1. Al2AgCu5 [P4/mmm]: PBEsol (remark: without LO-TO splitting) highest zone-center phonon frequency 301 cm-1
2. Cr2CSn [P63/mmc]: HSE06 (remark: doubtful; without LO-TO splitting) highest zone-center phonon frequency 440 cm-1
3. VCo3Se4 [P-43m]: HSE06 (remark: without LO-TO splitting) highest zone-center phonon frequency 364 cm-1
4. Y2MoO6 [I-42m]: r2SCAN volume 14.2 Å³/atom; vs experimental value: Y2MoO6 (C2/c): volume 12.70 Å³/atom (diffraction)
5. Cu2Ti4SbP5 [Fmm2]: HSE06 density of states within about 0.4 eV of the Fermi level 0.339 states/eV per atom
6. Ga3AlP4 [Pmm2]: PBEsol volume 20.2 Å³/atom
7. nickel stannate [R-3]: optPBE-vdW volume 11.6 Å³/atom
8. Cu3VS3Se [R3m], -0.75% uniaxial strain along [11-20]: WC volume 19.7 Å³/atom
9. AlB3SbAs3 [Pm]: PBEsol formation energy 0.10 eV/atom
10. Ag2HgGeS4 [I-4]: MACE-MPA-0 (machine-learned potential) volume 23.9 Å³/atom
11. TiVGe [P4/nmm]: PBEsol density of states within about 0.2 eV of the Fermi level 0.539 states/eV per atom, elastic constant C11 188.0 GPa, elastic constant C12 196.7 GPa, elastic constant C13 93.85 GPa, elastic constant C33 335.8 GPa, elastic constant C44 91.47 GPa
12. Rb2CuBi [Cmcm]: r2SCAN calculated band gap 0.99 eV